First-principles data

rSCAN run on half-Heusler GePtTi, +1.5% [110] uniaxial strain finished: calculated minimum vertical band gap = 1.893 eV
HSE run on Au₃CsK₂Sb₂ (No. 166) finished: calculated minimum vertical band gap = 1.564 eV, optical transition energy (median) = 3.611 eV
TASK run on Au₃NbSe₃Te (No. 160) finished: calculated minimum vertical band gap = 1.800 eV
HSE run on Bi₂CN₂O₂ (No. 164), biaxial ε_∥ = -1.2%, (10-10) plane finished: calculated minimum vertical band gap = 3.318 eV, E_strain = 2.455 meV per atom, ⟨σ_∥⟩ (tension positive) = -1.941 GPa
HSE run on CdO₃Sr₂ (No. 139) finished: calculated minimum vertical band gap = 3.193 eV
HSEsol run on beta-gallium(III) selenide (No. 9), ε = +2% along [001], all other strain components zero finished: calculated minimum vertical band gap = 1.968 eV [experimental value: unstrained Ga2Se3 (β, Cc): band gap 1.98 eV (300 K, electrical)]
DD-RSH-CAM run on 36H-silicon carbide finished: calculated minimum vertical band gap = 4.143 eV [experimental value: SiC (cubic, F-43m): smallest direct gap 6.0 eV (300 K)]
HSEsol run on TiZr3SSe7 (P3m1), +1.2% biaxial strain in the (0001) plane finished: calculated minimum vertical band gap = 0.898 eV
evGW@r2SCAN run on cotunnite-type stannous chloride finished: calculated minimum vertical band gap = 4.334 eV [experimental value: band gap 3.9 eV (300 K, diffuse reflectance)]
r²SCAN run on Ba4SiBr4 (C2/m), on the lattice of Ba4SiCl4 finished: calculated minimum vertical band gap = 0.258 eV
HSE06+D3(BJ) run on C₆H₂F₄O₂ (No. 14), ε_biax = +3% in the (010) plane, all other strains zero finished: calculated minimum vertical band gap = 4.306 eV, E_strain = 2.261 meV per atom, ⟨σ_∥⟩ (tension positive) = 0.982 GPa
M08-HX run on Al₅As₆Ga₃Sb₂ (No. 8) finished: calculated minimum vertical band gap = 3.448 eV
r2SCAN+D4 run on MgIn2S4 (P63mc), +1% uniaxial strain along [1-100] finished: calculated minimum vertical band gap = 0.988 eV
SOGGA11-X run on Hg₄STe₃ (No. 215) finished: calculated minimum vertical band gap = 1.318 eV
HSE run on Ge₂Li₂S₃ (No. 12) finished: calculated minimum vertical band gap = 1.803 eV, optical transition energy (median) = 4.503 eV
BEEF-vdW run on RbRhS2 (R3m) finished: calculated minimum vertical band gap = 1.230 eV
HSE run on lanthanum aluminate (No. 221), lattice fixed to that of LaFeO₃ finished: calculated minimum vertical band gap = 4.941 eV [experimental value: unstrained LaAlO3 (R-3c): band gap 5.6 eV (single crystal, optical measurement)]
DFT-LDA run on SSeW (No. 6) finished: calculated minimum vertical band gap = 1.303 eV [experimental value: SSeW (alloy, P63/mmc): optical gap 1.77 eV (1 layer, micro-photoluminescence peak)]
r²SCAN run on Mg₆S₄SeTe (No. 8) finished: calculated minimum vertical band gap = 2.448 eV
HSE run on tantalum pentoxide (No. 65), strained +5.4% in shear between [001] and [100] finished: calculated minimum vertical band gap = 4.162 eV, E_strain = 8.537 meV per atom, shear stress τ = 3.691 GPa [experimental value: unstrained Ta2O5 (Amm2): band gap 4.0 eV (powder, diffuse reflectance)]
optPBE-vdW run on cadmium cyanamide (No. 166) finished: calculated minimum vertical band gap = 2.302 eV
HSE06@PBE run on S₂Sb₂Se, atomically thin sheet, ε_biax = +1.5% in plane finished: calculated minimum vertical band gap = 1.728 eV
evGW0@r2SCAN run on lithium hexafluorostannate (No. 150), biaxial ε_∥ = +2%, (10-10) plane finished: calculated minimum vertical band gap = 10.70 eV
r²SCAN run on F₃Ga₂ (No. 12), under an applied pressure of 8 GPa finished: calculated minimum vertical band gap = 2.945 eV
revTPSS run on AlGaIn₂N₄ (No. 38) finished: calculated minimum vertical band gap = 0.512 eV
r2SCAN0 run on Ba2HgAs2 (Cmc21) finished: calculated minimum vertical band gap = 1.309 eV
GGA-PBEsol run on Ba₄O₁₂TiZr₃ (No. 123), under an applied pressure of 2 GPa finished: calculated minimum vertical band gap = 2.054 eV
HSE run on ZnPo (P63mc) finished: calculated minimum vertical band gap = 0.426 eV, directionally averaged hole effective mass (harmonic mean) = 0.076 m0, VRH shear modulus G = 18.64 GPa, Hill-averaged Young's modulus = 48.44 GPa, energy relative to zinc blende = 7.58 meV per atom, Poisson's ratio from the Hill-averaged bulk and shear moduli = 0.299
B3LYP run on H₃Se₂ (No. 1), under an applied pressure of 1 GPa finished: calculated minimum vertical band gap = 4.201 eV
HSE run on KTaF6 (P42/mcm) finished: calculated minimum vertical band gap = 8.736 eV, elastic modulus C11 = 27.71 GPa, elastic modulus C12 = 14.84 GPa, elastic modulus C13 = 11.71 GPa, elastic modulus C33 = 24.23 GPa, elastic modulus C44 = 0.07 GPa
GGA-PBEsol run on YScO3 (Pnma), -3% uniaxial strain along [001], other dimensions held finished: calculated minimum vertical band gap = 4.615 eV
HSE run on Ba₅OSb₂Se (No. 123), lattice fixed to that of Ba₅Bi₂OSe finished: calculated minimum vertical band gap = 1.199 eV, optical transition energy (median) = 4.308 eV